First-principles data

DFT-r2SCAN gives Ba$_{3}$IrO$_{5}$ (Immm) an average DOS within approximately ±0.2 eV of the Fermi level of 0.274 states/eV per atom.
BEEF-vdW gives NiAs-type PtSn (under biaxial strain of +2.25% in the (11$\bar{2}$0) plane) an average DOS within approximately ±0.2 eV of the Fermi level of 0.462 states/eV per atom, an average Fermi velocity of 8.045 10⁵ m/s, a strain energy E$_{s}$ of 10.11 meV atom⁻¹ and a mean in-plane normal stress in the tension-positive convention of 3.260 GPa.
DFT (LDA) predicts that Mn$_{5}$CoNi (R3m) (under biaxial strain of +2% in the (0001) plane) has an average DOS within approximately ±0.2 eV of the Fermi level of 1.505 states/eV per atom.
DFT (LDA) gives MnAl (Pm-3m) (+1% biaxial strain in the (110) plane) an average DOS within approximately ±0.2 eV of the Fermi level of 1.213 states/eV per atom, an average Fermi velocity of 2.291 10⁵ m/s, a spin polarization near the Fermi level of -74.13 % and a largest on-site spin moment of 1.898 Bohr magnetons. When unstrained MnAl (τ, P4/mmm) is measured, the ordered moment is 1.94 μB (for Mn).
WC gives NbRuCoPt (Pmmm) (under biaxial strain of +3% in the (001) plane) an average DOS within approximately ±0.2 eV of the Fermi level of 0.909 states/eV per atom and an average Fermi velocity of 3.186 10⁵ m/s.
DFT-r2SCAN gives Heusler MnCo2Si (Fm-3m) (+1% biaxial strain in the (111) plane) an average DOS within approximately ±0.2 eV of the Fermi level of 0.285 states/eV per atom, an average Fermi velocity of 5.604 10⁵ m/s, a spin polarization near the Fermi level of 97.86 %, a largest on-site spin moment of 3.171 Bohr magnetons, a strain energy E$_{s}$ of 3.442 meV atom⁻¹ and a mean in-plane normal stress in the tension-positive convention of 4.951 GPa. In the lab, unstrained MnCo2Si (L21, Fm-3m) shows an ordered moment of 3.6 μB (for Mn).
MS1 gives HfRhAgSn (F$\bar{4}$3m) an average DOS within approximately ±0.2 eV of the Fermi level of 0.269 states/eV per atom and an average Fermi velocity of 3.193 10⁵ m/s.
DFT-PBEsol gives Lu$_{4}$FeZn$_{3}$ (P4/mmm) an average DOS within approximately ±0.2 eV of the Fermi level of 0.763 states/eV per atom, a polycrystalline shear modulus in the Voigt-Reuss-Hill approximation of 38.45 GPa, a VRH Young's modulus of 99.81 GPa, a single-crystal elastic constant C11 of 123.6 GPa, a single-crystal elastic constant C12 of 60.61 GPa and a single-crystal elastic constant C13 of 67.65 GPa.
PBEsol+SOC predicts that CrFe5Zn2 (I4/mmm) (remark: doubtful) has an average DOS within approximately ±0.2 eV of the Fermi level of 0.679 states/eV per atom, a largest on-site spin moment of 1.645 Bohr magnetons and a largest orbital moment magnitude on any atom of 0.043 Bohr magnetons.
rMS-RPBEl predicts that Ti$_{3}$Cu$_{4}$ (I4/mmm) has an average DOS within approximately ±0.2 eV of the Fermi level of 0.423 states/eV per atom, a spin polarization near the Fermi level of -2.98 % and a largest on-site spin moment of 0.349 Bohr magnetons. Experimentally, it has an ordered moment of 0.17 μB (single crystal, for Ti, 5 K, single-crystal neutron diffraction).
DFT-r2SCAN predicts that Au2Pb3 (P63/mmc) (-0.5% biaxial strain in the (0001) plane) has an average DOS within approximately ±0.2 eV of the Fermi level of 0.469 states/eV per atom, a strain energy E$_{s}$ of 0.112 meV atom⁻¹ and a mean in-plane normal stress in the tension-positive convention of -0.224 GPa.
optB88-vdW gives MgZrPd (P$\bar{6}$2m) an average DOS within approximately ±0.2 eV of the Fermi level of 0.876 states/eV per atom.
DFT-r2SCAN gives In$_{3}$S$_{4}$ (Cmmm) (uniaxial [010] strain of -3%) an average DOS within approximately ±0.2 eV of the Fermi level of 0.135 states/eV per atom and a σ (uniaxial, tension positive) of -3.591 GPa.
v2-sregTM predicts that ZrIr$_{2}$Au (P4/mmm) (uniaxial [001] strain of +2%) has an average DOS within approximately ±0.2 eV of the Fermi level of 0.786 states/eV per atom and an average Fermi velocity of 3.242 10⁵ m/s.
DFT-PBEsol predicts that L10 NiFe (P4/mmm) (+6.75% shear strain between [001] and [110]) has an average DOS within approximately ±0.2 eV of the Fermi level of 0.650 states/eV per atom, an average Fermi velocity of 4.443 10⁵ m/s, a spin polarization near the Fermi level of -31.11 %, a largest on-site spin moment of 2.526 Bohr magnetons, a strain energy E$_{s}$ of 21.74 meV atom⁻¹ and a shear stress component of 9.677 GPa. As measured, unstrained Fe0.5Ni0.5 (alloy, Fm-3m) has an ordered moment of 2.54 μB (single crystal, for Fe, 300 K, disordered, neutron scattering).
WC gives NbMo7 (P4/mmm) (at 10 GPa) an average DOS within approximately ±0.2 eV of the Fermi level of 0.538 states/eV per atom.